DFT results

DFT (PBEsol) predicts that a slab cut parallel to the (10-10) plane of ZnO (≈11 Å thick, Zn → Mg substitution at the outermost Zn sites) has a calculated band gap E_g of 1.18 eV.

DFT (PBEsol) gives GeSn3O8 (P3, trigonal) a calculated band gap E_g of 2.03 eV.

PBE+D3(BJ) gives Li2SeO4 (Cmcm, orthorhombic) a calculated band gap E_g of 3.54 eV.

DFT (PBE) gives HfZr3O8 (I-42m, tetragonal) a calculated band gap E_g of 4.17 eV.

PBE+D3 predicts that the (100) surface of LiBaGaP2 (I-4m2) (4.0 Å film) has a calculated band gap E_g of 1.00 eV.

DFT (PBE) gives the (111) surface of Co (Fm-3m) (4.0 Å film) a calculated band gap E_g of 0.00 eV. In the lab, bulk Co (A1, Fm-3m) shows a band gap of 0 eV (metallic, no gap).

DFT (PBEsol) gives a (11-20) slab of MoRuN2 (P63/mmc, hexagonal) (4.3 Å thin film) a calculated band gap E_g of 0.00 eV.

DFT (PBEsol) predicts that a (11-20) slab of MgZnSe2 (R3m, rhombohedral) (8.2 Å thin film) has a calculated band gap E_g of 2.26 eV.

r2SCAN meta-GGA gives a (010) slab of ZrTiO4 (P21/m, monoclinic) (5.8 Å thin film) a calculated band gap E_g of 4.50 eV. Measurements on bulk ZrTiO4 (alloy, Pbcn) find a band gap of 3.65 eV (diffuse reflectance at room temperature).

DFT-LDA predicts that the (110) surface of MoSi2-type Ti2Pd (I4/mmm) (8.8 Å film) has a calculated band gap E_g of 0.00 eV.

DFT (PBEsol) gives orthorhombic InS (Pnnm) a calculated band gap E_g of 0.82 eV. Measurements on it find a band gap of 1.9 eV (orthorhombic).

DFT-LDA gives a (11-20) slab of PbCdTe2 (R-3m, rhombohedral) (6.7 Å thin film) a calculated band gap E_g of 0.00 eV.

HSE06@PBE predicts that orthorhombic CaBr2 has a calculated band gap E_g of 5.97 eV.

LDA (VWN) gives CoAgSiGe (Pmc21, orthorhombic) a calculated band gap E_g of 0.00 eV.

revPBE+D3(BJ) gives BiSbTe3 (R3m, rhombohedral) (remark: doubtful: the gap is so narrow that the bands may be crossed or inverted) a calculated band gap E_g of 0.11 eV.

PBE+rVV10L predicts that Ta2CP (P4/mmm, tetragonal) has a calculated band gap E_g of 0.00 eV.